HSE06 predicts that EuHg (Pm-3m) (started as Pnma) (remark: doubtful) has an average DOS within approximately ±0.4 eV of the Fermi level of 0.542 states/eV per atom.
MS-B86bl gives YLaGeN2O2 (P3m1, #156) a ΔHf of -1.7 eV atom⁻¹.
r²SCAN predicts that PbSi4 (Imm2, #44) has a bulk modulus K of 74 GPa.
HSE06 gives cubic perovskite potassium tantalate ((110) plane strained biaxially by +2%, remaining dimensions unchanged) a theoretical Eg^dir of 3.978 eV, a total energy per atom referenced to zero strain of 14.99 meV per atom and a mean biaxial stress (tension positive) of 9.307 GPa. Experimentally, unstrained KTaO3 (Pm-3m) has a smallest direct gap of 4.15 eV (295 K, spectroscopic ellipsometry).
PBEsol+D4 gives Al3Te2Se2 (C2/m, #12) ((100) plane strained biaxially by +1.5%, remaining dimensions unchanged) a theoretical VBM–CBM gap of 0.0 eV.
MS2 predicts that WMoNi2 (P4/mmm) has an average DOS within approximately ±0.2 eV of the Fermi level of 0.999 states/eV per atom.
PET-OMat-S (machine-learned potential) predicts that In2ZnNi9 (P4/mmm, #123) has an atomic volume of 12 A^3/atom.
HSE06 predicts that Rb2SbSeCl5 (I4mm, #107) has an atomic volume of 32 A^3/atom.
PBE0 predicts that yttrium titanium tantalate (P-31c, #163) has an atomic volume of 12 A^3/atom.
SG4 gives Pd2Pt7La3 (R-3m, #166) an average DOS within approximately ±0.4 eV of the Fermi level of 0.641 states/eV per atom.
r²SCAN gives Pb3Ge2Sn (I-4m2, #119) (biaxially strained by -2.25% in the (001) plane) an a of 4.423 Å, a density of 7.326 g/cm3, a mean nearest-neighbour distance of 2.753 Å, a minimum first-shell coordination distance d_min of Ge of 2.687 Å, a maximum distance from Ge to its first-shell neighbors of 2.743 Å and an ε⊥ (normal to the (001) plane) of 3.070 %.
LDA predicts that CuH (P63mc) (+2.4% biaxial strain in the (0001) plane) has a theoretical VBM–CBM gap of 0.3 eV.
N12 predicts that AlZn2NaSe4 (Ama2, #40) has a CBM effective mass of 0.14 m_e.
MVS predicts that VSn3S7Se (P3m1) (-3% biaxial strain in the (0001) plane) has an average DOS within approximately ±0.4 eV of the Fermi level of 0.262 states/eV per atom, a spin polarisation near the Fermi level of 76.04 % and a maximum spin magnetic moment on a single atom of 1.267 μ_B.
MACE-MPA-0 (machine-learned potential) gives Sn2PdNi2 (P3m1, #156) (biaxially strained by +1% in the (0001) plane) an atomic volume of 17 A^3/atom.
r2SCAN+D3(BJ) predicts that C8H4Cl2N2 (C2/c) has a CBM effective mass of 3.74 m_e.
r²SCAN gives Ge4Si7C (P3m1, #156) (biaxially strained by -0.75% in the (0001) plane) an atomic volume of 19 A^3/atom.
r²SCAN gives Ru4YSi6 (I-42m, #121) an atomic volume of 16 A^3/atom.
r²SCAN gives zinc metasilicate (Amm2, #38) (remark: doubtful) a harmonic average of the effective mass of holes over crystal directions of 1.846 m_e.
GW (G0W0@PBE) predicts that rock-salt lithium chloride has a theoretical VBM–CBM gap of 9.1 eV. In the lab, LiCl (Fm-3m) shows a band gap of 9.4 eV (rock salt, mostly low-temperature values).
EAM (force field) gives Co3Cu3Al2 (Amm2) (+0.75% biaxial strain in the (001) plane) an atomic volume of 13 A^3/atom.
GGA-PBEsol predicts that Hf2TiPd2Ni2Sb4 (Pm) (at 4 GPa) has an atomic volume of 18 A^3/atom.
MACE-MPA-0 (machine-learned potential) predicts that V3HfSiC2 (Cmcm, #63) (remark: without LO-TO splitting) has a maximum zone-center phonon frequency (no LO-TO splitting) of 558 cm⁻¹.
rev-vdW-DF2 gives Nb3Te2 (I4/mmm, #139) (+1.5% [110] uniaxial strain) an atomic volume of 23 A^3/atom.
rev-vdW-DF2 gives pyrite-type platinum dibismuthide (Pa-3, #205) an atomic volume of 27 A^3/atom. Measurements on it find a volume of 25.09 Å³/atom (diffraction).
PBEsol+DMFT gives CoI3 (C2/m, #12) a largest paramagnetic-state d-shell local moment at long times of 0.020 μ_B and a largest instantaneous d-shell magnetic moment of 1.292 μ_B.
B3LYP predicts that Ag3KRb2Sb2 (R-3m, #166) has a theoretical Eg^dir of 2.371 eV.
r²SCAN gives SnAgPd2 (P4/mmm, #123) (remark: doubtful: it relaxed to a cell whose proportions differ from the given one's by over 8%) a θD^el of 203.8 K.
SevenNet-l3i5 (machine-learned potential) predicts that Ba6TiO8 (Fm-3m) has a bulk modulus K of 72 GPa.
MS-PBEl gives CuNiLaSi2 (P4/nmm, #129) (biaxially strained by +1.5% in the (001) plane) an average DOS within approximately ±0.2 eV of the Fermi level of 0.395 states/eV per atom.
r²SCAN gives Al2YLaO6 (Imm2, #44) (at 9 GPa) a maximum distance from La to its first-shell neighbors of 2.906 Å and a ΔV/V0 of -3.950 %.
r²SCAN predicts that SnTiBa2O6 (P4/mmm, #123) has a density of 6.643 g/cm3, a mean nearest-neighbour distance of 2.170 Å, an a of 4.070 Å, a unit-cell edge length c of 8.106 Å and a mean Sn-site bond distance (CN = 6) of 2.056 Å.